Computed values

| compound | symmetry | case | functional | remark | result | observed |
|---|---|---|---|---|---|---|
| ZnMg₅O₆ | R3 | Al at the Mg position (site 3 of 3), substituted fraction x = 1/20 | DFT-PBEsol | - | calculated widest DOS gap near the Fermi level EF 2.674 eV; calculated highest occupied to lowest unoccupied eigenvalue gap 0.000 eV | - |
| AcYTl2Se4 | P2/m | neutral Tl-on-Ac antisite, 32-atom cell | DD-PBE0 | - | calculated widest DOS gap near the Fermi level EF 1.320 eV; calculated highest occupied to lowest unoccupied eigenvalue gap 0.443 eV | - |
| AlInCu₂Te₄ | I4̄ | Hg at the In position, substituted fraction x = 1/5 | DFT (LDA) | - | calculated widest DOS gap near the Fermi level EF 0.447 eV; calculated highest occupied to lowest unoccupied eigenvalue gap 0.000 eV | - |
| Sn3GeSSe7 | P3m1 | - | HSE06+D3(BJ) | - | calculated widest DOS gap near the Fermi level EF 0.829 eV; calculated highest occupied to lowest unoccupied eigenvalue gap 0.829 eV | - |
| AuRbCl₄ | C2/c | Cd at the Au position, substituted fraction x = 1/6 | N12-SX | - | calculated widest DOS gap near the Fermi level EF 2.284 eV; calculated highest occupied to lowest unoccupied eigenvalue gap 1.116 eV; net spin magnetization integrated over the cell 1 μB; largest local magnetic moment (spin contribution) 0.186 μB | undoped AuRbCl4 (layered ABX4 type, monoclinic, C2/c): optical gap 2.37 eV (powder absorption spectroscopy) |
| Al₂In₄PAs₅ | P3m1 | - | WC | - | calculated widest DOS gap near the Fermi level EF 0.347 eV; calculated highest occupied to lowest unoccupied eigenvalue gap 0.347 eV | - |
| AuLa₂LiO₂Se₂ | P4̄m2 | - | DFT-HSE06 | - | calculated widest DOS gap near the Fermi level EF 2.275 eV; calculated highest occupied to lowest unoccupied eigenvalue gap 2.275 eV | - |
| ScIn4AlN6 | C2 | - | DD-r²SCANH | - | calculated widest DOS gap near the Fermi level EF 2.387 eV; calculated highest occupied to lowest unoccupied eigenvalue gap 2.387 eV | - |
| orthorhombic ZnSiN₂ | - | Mo at the Si position, substituted fraction x = 1/8 | DD-r²SCANH | - | calculated widest DOS gap near the Fermi level EF 3.002 eV; calculated highest occupied to lowest unoccupied eigenvalue gap 3.002 eV; net spin magnetization integrated over the cell 2 μB; largest local magnetic moment (spin contribution) 1.149 μB | - |
| Zn₆S₅Se | C2 | neutral S vacancy defect (site 3 of 3), 36-atom supercell | PBE0 | - | calculated widest DOS gap near the Fermi level EF 3.395 eV; calculated highest occupied to lowest unoccupied eigenvalue gap 3.395 eV | - |
| Bi₂SrO₄ | C2/m | Pd at the Bi position (site 2 of 2), 25% Pd-doped | DFT-HSE06 | doubtful | calculated widest DOS gap near the Fermi level EF 0.781 eV | - |
| SnSr₂O₂S₂ | C2/m | Se at the S position, substituted fraction x = 1/8 | DD-r²SCANH | - | calculated widest DOS gap near the Fermi level EF 4.109 eV; calculated highest occupied to lowest unoccupied eigenvalue gap 4.109 eV | - |
| RbKPb2I6 | R3 | - | CAM-B3LYP | - | calculated widest DOS gap near the Fermi level EF 5.151 eV; calculated highest occupied to lowest unoccupied eigenvalue gap 5.151 eV | - |
| SrTeO₃ | P2₁/c | Ga at the Te position, substituted fraction x = 1/8 | DD-r²SCANH | doubtful | calculated widest DOS gap near the Fermi level EF 3.415 eV | - |
| KH₄F₅ | I4₁/a | Cs at the K position, substituted fraction x = 1/4 | revPBE0 | - | calculated widest DOS gap near the Fermi level EF 10.46 eV; calculated highest occupied to lowest unoccupied eigenvalue gap 10.46 eV | - |
| YFrPo₂ | P6₃/mmc | - | B1WC | - | calculated widest DOS gap near the Fermi level EF 1.916 eV; calculated highest occupied to lowest unoccupied eigenvalue gap 1.916 eV | - |